Computed values

r2SCAN+SOC gives a (11-20) slab of Ta4SnC2As (P-6m2, hexagonal) (8.1 Å slab) (remark: doubtful) an average DOS within approximately ±0.2 eV of the Fermi level of 0.479 states/eV per atom.
r2SCAN predicts that a (1 0 0) slab of Zr5NbC5 (C2/m, monoclinic) (14.7 Å slab) has an average nearest-neighbor distance of 2.213 angstrom, a slab thickness d between the centres of the outermost atoms of 13.14 angstrom and a smallest interatomic separation of 2.108 angstrom.
HSE06 predicts that the (100) surface of Mn2Pt5Zn (Pbam) (5.4 Å film) has a spin polarization near EF of 4.50 % and a largest on-site spin moment of 4.462 μ_B.
PBEsol predicts that RbIO3 (Pmn21, orthorhombic) has a calculated largest energy gap near the Fermi level of 2.322 eV and a calculated ε(lowest unoccupied) − ε(highest occupied) of 2.322 eV. In the lab, RbIO3 (R3m) shows a band gap of 4.0 eV (powder).
r2SCAN gives Hf5ZrSn2Ge (Amm2, orthorhombic) a mean Zr–neighbor distance (11 nearest neighbors) of 3.099 angstrom.
rVV10 predicts that an atomically thin sheet of TiF (R-3m, rhombohedral) (N = 2 layers) has an energy of cleavage of 0.37 J/m2.
PBEsol predicts that Sr-site Rb (Rb_Sr) in double perovskite Sr2AlTaO6 (1 in every 8 substituted) has a substitutional energy of 4.86 eV.
r2SCAN predicts that a (1 1 0) slab of MgZrN2 (I41/amd, tetragonal) (4.7 Å slab) has a surface formation energy of 3.08 J/m2.